Simulation summary

We ran PBE on an isolated sheet of Bi1 Ge1 Sb1 Te4 (uniaxial strain of +2% in the sheet plane, transverse to the shortest primitive vector, no Poisson relaxation) and found that its nearest-neighbor distance averaged over all atoms is 3.010 Å, its vertical distance between the top and bottom atoms is 11.13 Å, its distance from tellurium to the closest atom in its first coordination shell is 2.850 Å and its longest center-to-vertex distance in the Te coordination polyhedron is 3.329 Å.

We ran PBEsol on C1 Hf6 N5 [C2/m] (remark: doubtful: it includes the strain energy of another functional's geometry) and found that its enthalpy of formation is -1.83 eV/atom.

When Sb1 Sc1 Se1 Te2 [R3m] is calculated with PBE+D3(BJ), the volume is 27.7 Å³ per atom.

We ran PBEsol on ordered MgS0.25Se0.75 [Pm] and found that its calculated bandgap is 2.67 eV.

We ran SevenNet-0 (machine-learned potential) on Ba2 Nb1 S6 Ti1 [P-3m1] and found that its softest optical mode frequency at q = 0 (negative if unstable) is -47.96 cm^-1.

We ran LAK on Nb1 W7 [P-4m2] (-0.8% strain applied along the [100] axis) and found that its total energy per atom referenced to zero strain is 1.700 meV atom⁻¹ and its uniaxial normal stress (compression negative) is -3.987 GPa.

When LaVO3 (lanthanum vanadium trioxide) [R-3c] (under +1.5% shear between [11-20] and [1-100]) is calculated with PBEsol (remark: doubtful: the cell may not be fully relaxed), the nearest-neighbor distance averaged over all atoms is 2.057 Å, the distance from vanadium to the closest atom in its first coordination shell is 1.966 Å and the longest center-to-vertex distance in the V coordination polyhedron is 1.983 Å.

Experiment gives unstrained Zn3As2 (α) a band gap of 0.93 eV (298 K). When Zn3As2 [Ia-3] (-2% biaxial strain in the (001) plane) is calculated with PBE, the calculated bandgap is 0.00 eV.

We ran r2SCAN on Cu4Al3 [C2/m] (+2% biaxial strain in the (001) plane) and found that its volume is 12.9 Å³ per atom.

We ran PBEsol on CsCl-type MgAg and found that its average DOS within approximately ±0.2 eV of the Fermi level is 0.280 states/eV per atom and its average band velocity magnitude at EF is 12.71 10⁵ m/s.

When Co5 Ge3 Pd2 Si1 [P-6m2] (at a pressure of 6 GPa) is calculated with PBEsol, the unit cell dimension a is 3.982 Å, the length of lattice vector c is 10.02 Å, the crystal density is 9.088 g/cm³, the nearest-neighbor distance averaged over all atoms is 2.325 Å and the mean distance between the palladium site and the 11 closest atoms is 2.537 Å.

We ran r2SCAN on BaSe (barium monoselenide) [P63/mmc] (pressure 0.5 GPa, wurtzite (B4) input structure) and found that its Hill-averaged shear modulus GH is 7.53 GPa, its Hill-averaged Young's modulus is 20.94 GPa and its H − HB1 is 169.1 meV atom⁻¹.

We ran SevenNet-0 (machine-learned potential) on Pt1 Zn1 Zr6 [Pm-3] and found that its bulk modulus B is 101 GPa.

As measured, NiO (R-3m) has a shear modulus of 90.77 GPa (298 K, Voigt-Reuss-Hill average of measured pseudocubic elastic constants) and a Young's modulus of 231.9 GPa (single crystal, 298 K, Voigt-Reuss-Hill average of measured pseudocubic elastic constants). When NiO [R-3m] is calculated with PET-OMat-S (machine-learned potential), the Hill-averaged shear modulus GH is 89.84 GPa, the Hill-averaged Young's modulus is 230.6 GPa, the elastic constant C11 is 292.4 GPa, the elastic constant C12 is 114.4 GPa, the elastic constant C13 is 126.0 GPa and the elastic constant C33 is 281.5 GPa.

We ran PBE+D3(BJ) on Cs2Na2OBr2 [I4/mmm] and found that its enthalpy of formation is -1.46 eV/atom.

When HfSi2O6 [C222] (at 4 GPa) is calculated with rev-vdW-DF2, the volume is 16.2 Å³ per atom.